DFT results

With DFT-r2SCAN, we obtain for Nb3MoO8 in Cmmm an average DOS within approximately ±0.4 eV of the Fermi level of 0.284 states/eV per atom, a spin polarisation near the Fermi level of -32.98 % and a largest local magnetic moment (spin contribution) of 1.997 μ_B.
With DFT-r2SCAN, we obtain for GeSi3Sn4 in Pmm2, #25 an atomic volume of 27 Å^3/atom.
With r²SCAN+D3(BJ)-ATM, we obtain for In4SbN3 in P-43m a compression modulus of 99 GPa.
With DFT-PBE, we obtain for Mg2Ni in I4/mcm, #140 a heat of formation of -0.2 eV/atom. In the lab, Mg2Ni (hexagonal, P6222) shows a formation enthalpy of -12.4 kcal/mol, or -0.179 eV/atom (298 K).
Calculations on Ti6Co3Al7 in Pmm2 (+2.4% shear strain between [100] and [010]) with DFT-PBE yield a total magnetic moment per atom of 0.0 Bohr magnetons per atom.
With vdW-DF, we obtain for Cu2ZnHfO4 in P-3m1 a total magnetic moment per atom of 0.0 Bohr magnetons per atom.
Calculations on Cs2SnPbI6 in P4/mmm with PW91 yield an orientationally averaged effective hole mass (harmonic average) of 0.061 m_e.
With PBE+D3(BJ), we obtain for PtTe4Ti in P2/m, #10 an average DOS within approximately ±0.2 eV of the Fermi level of 0.590 states/eV per atom, a spin polarisation near the Fermi level of 19.74 % and a largest local magnetic moment (spin contribution) of 0.190 μ_B.
Calculations on Hf4N3 in I4/mmm, #139 (+0.75% strain applied along the [001] axis) with PET-OMat-S (machine-learned potential) yield an elastic strain energy of 0.734 meV/atom and a uniaxial stress (+ tensile, − compressive) of 2.420 GPa.
Calculations on MoNbS2Se2 in P3m1, #156 ((0001) in-plane biaxial strain of -1.6%) with PBE+D3(BJ) yield an out-of-plane strain normal to (0001) of 0.588 %.
With DFT-PBEsol, we obtain for filled skutterudite LaP12Ru4 an atomic volume of 15 Å^3/atom.
Calculations on CdS2Zn in P-4m2, #115 with LDA (VWN) yield a computed energy band gap of 1.1 eV.
With DFT (LDA), we obtain for Bi2Ga2GeTe7 in P-3m1, #164 an average DOS within approximately ±0.4 eV of the Fermi level of 0.326 states/eV per atom.
Calculations on HfN5Zr4 in R-3m, #166 with SevenNet-l3i5 (machine-learned potential) yield a compression modulus of 245 GPa.
Calculations on cubic potassium bismuthide with PET-MAD-S 1.6 (machine-learned potential) yield a lowest optical-branch frequency at the BZ center (negative for an imaginary mode) of 55.49 1/cm.
Calculations on C40 chromium disilicide (+3% strain applied along the [0001] axis) with vdW-DF-cx (remark: without LO-TO splitting) yield a highest Γ-point phonon frequency of 469 1/cm. Experimentally, CrSi2 (P6222) has a highest zone-centre phonon of 456 cm⁻¹ (the highest Raman-active mode, at 295 K, by Raman spectroscopy, on a single crystal).
Calculations on CsAsF6 (cesium hexafluoroarsenate) in R-3, #148 with DFT-HSE06 yield a computed smallest direct gap of 7.855 eV.
Calculations on BiMn6O8 in Fm-3m, #225 with DFT-r2SCAN yield a largest local magnetic moment (spin contribution) of 4.260 μ_B.
Calculations on B1 scandium mononitride with MS2 yield a computed energy band gap of 0.3 eV. Experimentally, it has a band gap of 1.2 eV (rock salt, ARPES).
With PET-OMAD-S+D3(BJ) (machine-learned potential), we obtain for Sb2SeTe2 in C2/m, #12 ((001) in-plane biaxial strain of +1.5%) an elastic strain energy of 1.461 meV/atom and an average in-plane stress (tensile positive) of 0.501 GPa.
With PET-OMat-S (machine-learned potential), we obtain for delta-tungsten carbide ((0001) in-plane biaxial strain of -4.5%) (remark: without LO-TO splitting) a highest Γ-point phonon frequency of 652 1/cm.
With PBE+D3, we obtain for a freestanding sheet of I2SSb2Se (under an in-plane biaxial strain of +3%) an electron affinity (EA) of 4.5 eV.
Calculations on GaSb (gallium antimonide) in P63mc, #186 (cell parameters taken from InSb) with PET-OMat-S (machine-learned potential) yield an elastic stiffness coefficient c44 of 19.38 GPa, a ν (Hill average) of 0.063, an isotropic aggregate V_P of 3.248 km s⁻¹, a S-wave velocity of the polycrystalline material of 2.219 km s⁻¹ and an elastic Debye temperature θ_D of 217.0 K. When unstrained GaSb (F-43m) is measured, the longitudinal speed of sound is 4.26 km/s (298 K), the transverse speed of sound is 2.52 km/s and the Debye temperature is 266 K. When unstrained GaSb (sphalerite, F-43m) is measured, the Poisson's ratio is 0.3.
Calculations on FeSb3 in Im-3 with DFT-PBEsol yield a compression modulus of 91 GPa. As measured, it has a bulk modulus of 86 GPa (skutterudite (CoAs3 type), powder, high-pressure XRD).